Computed values

compound & symmetry & case & experiment & functional & remark & result \\
\hline
SnGaCa2N & P21/m & - & - & HSE06 & without scattering by electrons; metallic, and in good metals electrons carry most of the heat; the lattice part leaves out scattering by electrons, so may be too high & lattice thermal conductivity along a at 300 K by the Boltzmann equation in HSE06 2.31 W/(m K); lattice thermal conductivity along b at 300 K by the Boltzmann equation in HSE06 1.82 W/(m K); lattice thermal conductivity along c at 300 K by the Boltzmann equation in HSE06 1.12 W/(m K); mean lattice thermal conductivity with one isotope of each element at 300 K by the Boltzmann equation in HSE06 1.79 W/(m K); lattice thermal conductivity in its best direction at 300 K by the Boltzmann equation in HSE06 2.42 W/(m K) \\
Zn7MgTe8 & F-43m & - & - & r2SCAN+rVV10 & - & net magnetic moment 0.00 μB/atom \\
ZnMg3S4 & P-43m & - & - & r2SCAN+rVV10 & - & lattice thermal conductivity along a at 300 K by the Boltzmann equation in r2SCAN 17.44 W/(m K); lattice thermal conductivity along b at 300 K by the Boltzmann equation in r2SCAN 17.44 W/(m K); lattice thermal conductivity along c at 300 K by the Boltzmann equation in r2SCAN 17.44 W/(m K); free path beyond which half of the heat is carried at 300 K by the Boltzmann equation in r2SCAN 71.3 nm; mean lattice thermal conductivity with one isotope of each element at 300 K by the Boltzmann equation in r2SCAN 18.28 W/(m K); share of the heat-carrying phonons' scattering that is by four-phonon collisions at 300 K by the Boltzmann equation in r2SCAN 9.1 % \\
Ti2HfC & Cmmm & - & - & r2SCAN & - & density 7.61 g/cm³; energy above competing phases 77 meV/atom; cohesive energy 6.34 eV/atom; states at Fermi level 0.72 per eV per atom \\
CuErSe2 & P3m1 & - & - & r2SCANh & 4f levels left out & calculated least direct gap 2.48 eV; calculated band gap with spin-orbit coupling 1.93 eV \\
rock-salt zirconium nitride & Fm-3m & - & volume 11.99 Å³/atom (diffraction) & vdW-DF-cx & - & volume 11.9 Å³/atom \\
MgS & F-43m & - & - & G₀W₀@r2SCAN & - & calculated least direct gap by G0W0 with spin-orbit coupling 5.59 eV; calculated excess of the least direct gap over the band gap by G0W0 with spin-orbit coupling 0.00 eV \\
defect chalcopyrite CdGa2Te4 & I-4 & - & - & r2SCAN & - & electron-phonon coupling λ with 0.05 holes per atom in r2SCAN 0.31; logarithmic mean energy of the phonons that couple with 0.05 holes per atom in r2SCAN 7.9 meV; superconducting temperature by anisotropic theory with 0.05 holes per atom in r2SCAN 0.0 K; superconducting temperature with 0.05 holes per atom in r2SCAN 0.0 K \\
Al5C3N & P63/mmc & spin polarization neglected & Al5C3N (P63mc): density 3.039 g/cm³ (X-ray density, X-ray diffraction) & r2SCAN & - & density 3.09 g/cm³; cohesive energy 5.56 eV/atom \\
SrCu4Sn2 & I4/mcm & - & - & the Boltzmann equation for a metal (r2SCAN, scaled by Ziman's formula, with PBEsol's spin-orbit correction) & - & phonon-limited resistivity at 77 K by Ziman's formula in r2SCAN, with any correction for spin-orbit coupling 3.12 μΩ cm \\
K3OI & Pm-3m & - & - & r2SCAN & - & formation energy -1.42 eV/atom \\
Hf3ScN4 & Pm-3m & - & - & r2SCAN & - & net magnetic moment 0.00 μB/atom \\
GaIn2Na & P4/mmm & (112) surface plane & - & PBEsol & - & surface energy 0.46 J/m2 \\
antiperovskite InLa3C & - & wavelength: 555, thickness: 200 & - & PBEsol, from the optical spectrum & - & plasma energy of the free electrons 2.85 eV \\
Bi2Ac3Te & Immm & - & - & r2SCAN+rVV10 & - & net magnetic moment 0.00 μB/atom \\
TiCu2Ag2S4 & I-42m & carriers: both & - & a thermal average over PBEsol's bands (fitted to HSE06's) & - & electrons' conductivity mass on HSE06's bands 0.491 mₑ \\